Formula; Symmetry; Case; Method; Remark; Result; measured
CaAg4P2; P42/mnm; neutral Ag vacancy, 28-atom cell; GGA-PBEsol; -; density of states within about 0.4 eV of the Fermi level 0.201 states/eV per atom; -
Ba5Ga2Sb; Fmmm; neutral Sb monovacancy, simulation box of 32 atoms; r2SCAN meta-GGA; -; density of states within about 0.4 eV of the Fermi level 0.918 states/eV per atom; -
La2Pd6Al; P-3m1; -; GGA-PBEsol; -; "density of states within about 0.2 eV of the Fermi level 0.270 states/eV per atom; shear modulus (Hill average) 42.36 GPa; Young's modulus (Hill average) 114.0 GPa; elastic constant C11 205.1 GPa; elastic constant C12 89.45 GPa; elastic constant C13 90.31 GPa"; -
Sr5Pt2Sn; I4/mcm; -; HSE12; -; density of states within about 0.4 eV of the Fermi level 0.463 states/eV per atom; -
Ca2NbN3; C2/c; -; r2SCAN meta-GGA; -; mean distance from Ca to its 5 nearest neighbours 2.418 Å; -
ZrPtSSe3; Pm; two-dimensional structure, 2-layer slab; rVV10; doubtful; electron affinity 5.00 eV; -
Sr2OTe (110) surface; Cmcm; slab thickness = 12.2 Å; GGA-PBEsol; -; calculated band gap 1.77 eV; -
Ni2In3; P-3m1; Sb substituting for Ni, 1 in 12; r2SCAN meta-GGA; doubtful; substitution energy 2.42 eV; -
Ta2NbWC3 (11-20) surface; R3m; slab thickness = 7.7 Å; HISS; -; work function 4.01 eV; -
TaWMo2Co12; P-6m2; Nb substituting for Mo, 1 in 6; r²SCAN+rVV10; doubtful: it includes the strain energy of another functional's geometry; substitution energy -0.73 eV; -
Co4Cu; -; (110) thin film, approximately 12 Å thick, {210} in cubic notation, with platinum replacing the outermost cobalt; GGA-PBEsol; -; calculated band gap 0.00 eV; -
Au6Cu5; Immm; Ag on the Au site (next to 5 Au and 6 Cu), substituted fraction x = 1/18; GGA-PBEsol; -; density of states within about 0.4 eV of the Fermi level 0.284 states/eV per atom; -
Ra2AuO3 (010) surface; Immm; slab thickness = 8.9 Å; GGA-PBEsol; -; electron affinity 1.66 eV; -
Y6FeIn2; P-62m; Al substituting for In, 1 in 6; GGA-PBEsol; doubtful: this method may have relaxed the cell to another structure than the given one; substitution energy 0.42 eV; -
Au6Cu; P4/mmm; -; AM05; -; density of states within about 0.4 eV of the Fermi level 0.266 states/eV per atom; -
MoPd2 (0001) surface; R-3m; slab thickness = 13.5 Å; rVV10; -; surface energy 1.36 J/m2; -
BaCaPt; P4/nmm; -; GGA-PBEsol; -; lowest optical phonon at the zone centre (negative if imaginary) 41.81 cm⁻¹; -
Hf4Co7Ge6; Im-3m; W substituting for Hf, 1 in 8; PET-OMat-S (machine-learned potential); -; substitution energy 2.78 eV; -
NbMo3Se4Te4; P3m1; I on the Te site (site 2 of 4), I doping level: 25%; BEEF-vdW; doubtful: the average over energy may be far from the value at the Fermi level itself, and can even change the other way; density of states within about 0.4 eV of the Fermi level 0.231 states/eV per atom; -
Ge9C; Cm; neutral Ge self-interstitial, Ge-rich case, periodic cell with 30 atoms; r2SCAN meta-GGA; -; formation energy 1.84 eV; -
Ag2In2SeTe3; C2; Bi on the Te site (site 1 of 2), substituted fraction x = 1/12; r2SCAN meta-GGA; -; "lattice constant a 13.97 Å; lattice constant b 6.459 Å; lattice constant c 6.425 Å; mean distance from the doped site to its 4 nearest neighbours 2.894 Å; change in volume per atom 0.298 %"; -
MgAgCl3; P21/m; (001) surface, 17.7 Å film; r2SCAN meta-GGA; -; ionization potential 6.64 eV; -
LaInF6; Fm-3m; neutral H interstitial, simulation box of 32 atoms; r²SCAN+D3(BJ); -; "net spin moment of the cell 1 μB; largest spin moment on one atom 0.912 μB"; -
BaHf4S8; R-3m; neutral S monovacancy (site 2 of 2), 26-atom cell, μ_i = μ_i(pure element); r²SCAN+SOC; doubtful: it includes the strain energy of another functional's geometry; formation energy 4.53 eV; -
SrTeO4; Pbcn; -; HSE06 hybrid DFT; -; volume 15.4 Å³/atom; volume 15.40 Å³/atom (295 K, diffraction)
Zn8S5Te3; Cm; neutral Te monovacancy (site 2 of 3), 32-atom cell, μ_i = μ_i(pure element); GGA-PBEsol; -; formation energy 2.33 eV; -
Bi5SbTe8S; Cm; -; r²SCAN+D3(BJ); -; "density 7.268 g/cm³; mean distance to the nearest neighbour 3.005 Å; lattice constant a 22.53 Å; lattice constant b 4.331 Å; lattice constant c 10.69 Å; β of the conventional cell 103.4 °"; -
PdIn4; P4/nbm; (101) surface, 6.4 Å film; rMS-RPBEl; -; density of states within about 0.2 eV of the Fermi level 0.455 states/eV per atom; -
Li2BrI (010) surface; Cm; slab thickness = 8.6 Å; HISS; -; electron affinity 1.77 eV; -
CaAg2In; P63/mmc; -; r2SCAN meta-GGA; -; formation energy -0.33 eV/atom; -
WRhPt (110) surface; I4mm; slab thickness = 7.8 Å; vdW-DF2; -; work function 5.30 eV; -
IrIn2; I4/mcm; (100) surface, 12.8 Å film; GGA-PBEsol; -; "mean distance to the nearest neighbour 2.708 Å; distance between the film's outermost nuclei 12.21 Å; shortest distance between two atoms 2.685 Å"; -